Computed values

formula  symmetry  system  theory  remark  result  measured
aqueous-phase reaction between HF and Si(SiH₃)₃(OSiH₃) forming SiF(SiH₃)₂(OSiH₃) and SiH₄  -  non-ionized species at 1 mol·L⁻¹ in pure water, solvent not modeled explicitly  DLPNO-CCSD(T)/CBS//B3LYP-D4 plus ωB97M-V/SMD solvation  checked against only a few measurements; the continuum hydrates HF too weakly  ΔG at 25 °C -124.7 kJ/mol  -
B2 on Ni/Si-terminated NiSi(111)  -  -  r²SCAN+rVV10//rev-vdW-DF2  the same calculation in rev-vdW-DF2 missed its lab check  ΔE_form (ref. BH₃(g) and H₂(g)) -1.38 eV  -
a-InGaZnO₄ at a low density of 5.53 g/cm³  -  In atom (bonded to 5 O; to 6 O without the defect; 2.56 Å from the defect) at an O vacancy (charge +2; the missing O was bonded to 3 In and 1 Ga; nearest metals Ga at 2.1 Å, In at 2.3 Å, In at 2.6 Å, In at 2.6 Å and Ga at 3.3 Å)  r2SCAN  not checked against measurements; a learned potential made the glass; includes a lasting rearrangement of the glass; without the cell's charged background, about 0.2 eV higher per unit of positive charge; with the core hole its sign may differ  In 1s XPS binding energy shift (initial-state approximation) referenced to the mean of all In sites in the defect-free film 0.34 eV; initial-state In 1s core-level binding energy shift relative to the same atom in the defect-free structure 0.31 eV  -
silicon–chromium neutral-atom pair in isolation  -  lowest state found, referenced to the free atoms  scalar-relativistic LDA  not checked against measurements  pair potential V(r) at r = 1 Å 60.52 eV; pair potential V(r) at r = 1.1 Å 36.80 eV; pair potential V(r) at r = 1.2 Å 22.45 eV; pair potential V(r) at r = 1.3 Å 13.60 eV; pair potential V(r) at r = 1.4 Å 7.823 eV; pair potential V(r) at r = 1.5 Å 4.031 eV  -
amorphous In-Ga-Zn oxide (In:Ga:Zn = 1:3:6)  -  O atom (neighbours Zn at 1.90 Å (which has 4 O), Zn at 1.94 Å (4 O), Zn at 1.99 Å (4 O), Zn at 2.27 Å (4 O); 2.21 Å from the defect) at an O vacancy (charge +1; the missing O was bonded to 1 Ga and 3 Zn; nearest metals Zn at 1.7 Å, Zn at 2.0 Å, Zn at 2.6 Å, Ga at 2.7 Å and Ga at 3.4 Å)  LAK on r²SCAN geometries  not checked against measurements; a learned potential made the glass; this form is never the stable one in HSE06  ¹⁷O a_iso -68.1 MHz; oxygen-17 principal hyperfine parameter A of smallest magnitude -60.1 MHz; intermediate-magnitude principal value of the ¹⁷O hyperfine tensor -60.5 MHz; ¹⁷O HFC tensor principal value of greatest magnitude -83.6 MHz  -
polar dissociation of an isolated C₂HCl₃ molecule by electron impact to isomerized CCl₂CH⁺ and Cl⁻  -  parent molecule: trichloroethylene  PBE0-D3(BJ)//ωB97X-D3(BJ)  not checked against measurements  thermodynamic threshold energy at 0 K 8.96 eV  -
gas-phase reaction Ru(EtCp)2 + Si(OH)(NH2)3 → Ru(OSi(NH2)3)(EtCp) + EtCpH  -  second reactant: a molecular model of a silanol on nitride; surface modeled: silicon nitride; EtCpH: 1-ethylcyclopentadiene  PW6B95-D3(BJ)//ωB97X-D3(BJ)  not checked against measurements; the saddle lies below the separated products; another of the model's groups binds in the highest saddle, which may lie too low; part of the path wasn't followed, so the barrier may be higher  Δ‡H at 298 K (singlet PES, referenced to separated reactants) 169.1 kJ/mol  -
SiBr₂I₂(a) → SiBr₂I(a) + I(a) on the Si-terminated (111) face of TiSi₂, Strukturbericht C54  -  -  r²SCAN+rVV10//rev-vdW-DF2  the same calculation in rev-vdW-DF2 missed its lab check  barrier height from the adsorbed reactant to the transition state 0.29 eV; apparent activation energy relative to the gas-phase reactant -0.35 eV  -
CH₃CH(CH₃)NCH₂* → CH₃CH(CH₃)NCH* + H* on the Si-terminated CoSi₂(111) surface  -  -  harmonic transition-state theory on RPBE//rev-vdW-DF2  -  log10(kf/s⁻¹) at 200 °C 9.3; log10(kf/s⁻¹) at 300 °C 10.1; log10(kf/s⁻¹) at 400 °C 10.6; common logarithm of the rate constant of the back reaction in s⁻¹ per site, at 300 °C and unit coverages 5.2; log10 of the reactive sticking probability at 300 °C -6.7  -
F₂/NiAl(110) adsorption system with a bare substrate  -  coverage 1.08 per nm², reacted: split into 2 × F (on Al), 1 F-F bond opened  r²SCAN+rVV10  this method missed its lab check  energy change on reactive adsorption of the gas-phase molecule (negative if exothermic) -7.71 eV  -
MoCl₄* + SiH₃* → MoCl₃* + SiH₃Cl* on Mo(111)  -  -  optB88-vdW//rev-vdW-DF2  this method puts whole depositions too far uphill  reaction energy with each species adsorbed separately -0.10 eV  -
reaction Ru(acac)3* + H* → Ru(acac)2* + Hacac* on Al-terminated RuAl(100)  -  Hacac: acetylacetone (enol), acac: acetylacetonate  harmonic transition-state theory on optB88-vdW//rev-vdW-DF2  the same calculation in rev-vdW-DF2 missed its lab check on barriers; the path may rise further; only an estimate, as no saddle converged  log10 of the forward rate coefficient in s⁻¹ per surface site at 200 °C, for unit coverages of the reactants 9.3; log10 of the forward rate coefficient in s⁻¹ per surface site at 300 °C, for unit coverages of the reactants 9.8; log10 of the forward rate coefficient in s⁻¹ per surface site at 400 °C, for unit coverages of the reactants 10.2; common logarithm of the rate constant of the back reaction in s⁻¹ per site, at 300 °C and unit coverages -24.8  -
benzene adsorbed on fluorinated α-Al2O3(0001), with 15.3 bridging F per nm²  -  molecular adsorption, coverage 0.73 nm⁻²  ωB97M-V//r²SCAN+rVV10  not checked against measurements  adsorption energy, negative when adsorption is favourable -0.41 eV  -
N on O's site in a stack of amorphous HfO₂ between Ti₃AlC(001) electrodes  -  site in the amorphous HfO₂ film with 3 Hf bonds, 8.8 Å from the electrode's outermost plane at interface 1, 7.2×10¹³ cm⁻²  LAK  one site in one model; includes a wider rearrangement of the stack; not checked against measurements  E_f(EF,electrode) relative to molecular N₂ and molecular O₂ 2.96 eV  -
bare (110) face of tungsten  -  reaction Mo(MeCp)(CO)2(NO) → Mo(MeCp)(CO)(NO)* + CO* (Mo(MeCp)(CO)2(NO) = dicarbonyl(methylcyclopentadienyl)(nitrosyl)molybdenum) at a full inhibitor layer of acetic acid (bound by AcOH → C2H3O2* + ½ H2; 7.4 per nm²), lateral cell area: 1.48 nm²  r²SCAN+rVV10  not checked against measurements; the inhibitors move aside, over an unknown barrier  ETS − E(separated reactants) 1.62 eV; activation energy from the adsorbed state 2.15 eV; change in transition-state energy due to the inhibitor (inhibited − uninhibited, most favorable site on each) 8.23 eV  -
iridium monosilicide (201)  Pnma  outer planes as cut: IrSi/Ir/Si/Si at depths of 0.0/0.2/0.6/0.9 Å, axes: 5.6 × 3.3 × 6.3 Å  optB88-vdW//rev-vdW-DF2  not checked against measurements  electron work function 4.9 eV  IrSi (Pnma): work function = 5.08 eV (photoemission in UHV)
ceria (CeO2)  Fm-3m  interstitial Cu, with the pure elements as reservoirs  rev-vdW-DF2 with HSE06 band edges  a lower state may be missing; not checked against measurements  midgap formation energy 1.83 eV; stable charge state q at midgap EF 1 e  -
non-crystalline In-Zn oxide of metal composition In:Zn = 1:3  -  O atom (bonded to 2 In and 2 Zn; 3.48 Å from the defect) at an O vacancy holding one H (charge -1; as H on metal; the missing O was bonded to 2 In and 2 Zn; nearest metals Zn at 1.8 Å, In at 2.0 Å, In at 2.3 Å, Zn at 2.4 Å and Zn at 3.3 Å)  r2SCAN  such values missed their lab check; a learned potential made the glass; it may ionize in a larger cell; metals trap two of the electrons, and in HSE06 such forms are almost never as stable as charge +1  oxygen-17 quadrupolar coupling C_Q -3.48 MHz; quadrupolar asymmetry 0.81  -
disilicon dinitride oxide  Cmc2₁  nitrogen-site vacancy (V_N), total magnetic moment 0 μB for q = +1 and 1 μB for q = 0  HISS  the same atoms are lower as another defect; from an extrapolated curve; such barriers missed their lab check, and real ones can be far lower  classical barrier for electron capture at charge state +1 (configuration-coordinate diagram) 1.01 eV  -
V_O in a-In-Ga-O (In:Ga = 1:2)  -  180-atom supercell, sample 8, EF at the CBM, referenced to ½O₂  HSE06 (relaxed in HSE06)  a learned potential made the glass; not checked against measurements; corrected for the glass's own relaxation; a lower path may be missing  sum of the lowest formation energy and the long-range migration barrier, charge +2 4.16 eV  -
the gas-phase reaction Co(EtCp)2 → Co(EtCp) + EtCp  -  -  PBE0-D3(BJ)  not checked against measurements; a ground state's spin is unsure  enthalpy change for the reaction at 298 K 348.1 kJ/mol; entropy of reaction at 298 K and 1 bar 223 J/(mol K)  -
the gas-phase dissociative ionization e⁻ + MeNHNH2 → CH3NHNH⁺ + H + 2 e⁻  -  parent molecule: methylhydrazine  r²SCAN-D4//ωB97X-D3(BJ)  -  thermodynamic threshold energy at 0 K 10.33 eV  -
an isolated pair of neutral P and Sr atoms  -  lowest electronic state found, relative to the separate atoms  scalar-relativistic ωB97M-V  not checked against measurements  pair potential V(r) at r = 0.2 Å 10583.7 eV; pair potential V(r) at r = 0.25 Å 6505.3 eV; pair potential V(r) at r = 0.3 Å 4237.1 eV; pair potential V(r) at r = 0.35 Å 2915.1 eV; pair potential V(r) at r = 0.4 Å 2101.6 eV; pair potential V(r) at r = 0.45 Å 1554.1 eV  -
NbBe₂  Fd3̄m  relaxed using the r2SCAN functional  PBEsol  -  resistivity–mean free path product, constant-λ approximation 18.3 ×10⁻¹⁶ Ω m²  -
O-for-N substitution at the (112̄1) twin interface in WC-type TaN  -  substitutional at a N site 1.5 Å from the GB plane, one solute per 0.66 nm²  r2SCAN  not checked against measurements  segregation energy relative to a substitutional site in bulk TaN (negative = favorable segregation) -0.60 eV  -
F on O's site in amorphous In2O3  -  at an O site originally bonded to In at 2.12 Å, In at 2.15 Å, In at 2.17 Å, In at 2.47 Å, Fermi level at the conduction band minimum, against ½F2 and ½O2  r2SCAN  a learned potential made the glass; not checked against measurements; one site in one model  E_f (q = +1) -1.73 eV  -
a shorted capacitor of polar (Pca21) Hf0.5Zr0.5O2 (001) between Hf(0001) electrodes  -  8 cation planes thick, ordered alloy, hcp Hf strained to fit the film, abrupt single-domain model, polarization counted from cubic fluorite  r²SCAN+rVV10  not checked against measurements  principal strain ε_min of the electrode constrained to the film lattice (negative if compressive) -5.1 %; first principal strain ε1 of the electrode lattice-matched to the film (tension positive) -4.9 %  -
a-In–Ga–Zn–O with cation ratio In:Ga:Zn = 4:1:1  -  In atom (neighbours O at 2.15, 2.18, 2.19, 2.23, 2.23 and 2.32 Å; nearest metal Zn at 3.15 Å; 3.06 Å from the defect) at interstitial H (charge 0; as H on metal; nearest metals Zn at 2.0 Å, In at 2.2 Å, Zn at 2.6 Å, In at 2.8 Å and In at 3.1 Å)  r2SCAN  a learned potential made the glass; the structure isn't a minimum in HSE06; this method's Ga and In couplings were 30 to 70% too small in two measured radicals; the isotropic part lacks core polarization; this form is never the stable one in HSE06  ¹¹⁵In Fermi contact hyperfine coupling -29.0 MHz; principal hyperfine parameter Aii of ¹¹⁵In (smallest in magnitude) -28.1 MHz; principal hyperfine parameter Aii of ¹¹⁵In (second largest in magnitude) -29.2 MHz; principal value of A(¹¹⁵In) with the largest magnitude -29.7 MHz  -
one Al atom on free-standing monolayer h-BN with a single B vacancy, at 2% biaxial tension  -  -  HSE06+rVV10 on r²SCAN+rVV10 geometries  the same calculation in r2SCAN+rVV10 missed its lab check  maximum binding energy over all sites, relative to the free atom (positive = bound) 11.75 eV; energy at the most stable site relative to an adatom on the pristine sheet -11.41 eV  -
a free-standing (0001) film of 6 cation layers cut from wurtzite (P63mc) AlN  -  2×2 cell, with 3 × (F⁻ added on the positive face and H⁺ added on the negative face) per 33 Å² cell  r²SCAN+rVV10  not checked against measurements  relaxation of the metal-layer spacing d_1,2 compared with the bulk crystal (first layer on the positive side of the polarization) 0.4 %; relaxation of the metal-layer spacing d_2,3 compared with the bulk crystal (first layer on the positive side of the polarization) 0.5 %; relaxation of the metal-layer spacing d_3,4 compared with the bulk crystal (first layer on the positive side of the polarization) 0.5 %; relaxation of the metal-layer spacing d_4,5 compared with the bulk crystal (first layer on the positive side of the polarization) 0.5 %; relaxation of the metal-layer spacing d_5,6 compared with the bulk crystal (first layer on the positive side of the polarization) 0.6 %  -
an intermediate of the gas-phase ligand exchange AlH(CH3)2 + Al(C2H5)3 → Al(C2H5)(CH3)2 + AlH(C2H5)2  -  singlet, with both the old and the new bonds  PW6B95-D3(BJ)//ωB97X-D3(BJ)  not checked against measurements  relative enthalpy at 298 K (vs. separated reactants) -125.0 kJ/mol  -
Si(001)-(2×1) slab with the remaining surface sites passivated by hydrogen  -  band of the symmetric N-H stretch of NH2 bonded to Ge (one mode per cell) at the reacting site after the step NH3(g) → NH2* + H* (at the two atoms of one dimer (bare Ge and bare Ge)), lateral cell size 2.4 nm²  PBEsol  not checked against measurements; the product may have lower forms; rough, from few k-points  IR band intensity per simulation cell (sum over both field directions parallel to the surface) 0.9 km/mol  -